NdZnAsO (P4/nmm): calculated and measured properties

Band gap: calculated: r2SCAN meta-GGA 0.00 eV; EV93 0.00 eV; PBEsol+SOC 0.00 eV; PBEsol+U 0.56 eV; DFT (PBEsol) 0.00 eV | expt.: 1.9 eV (optical)
Lattice constant a: calculated: DFT (PBEsol) 3.976 Å | expt.: 4.03 Å (powder)
Lattice constant c: calculated: DFT (PBEsol) 8.757 Å | expt.: 8.949 Å (powder)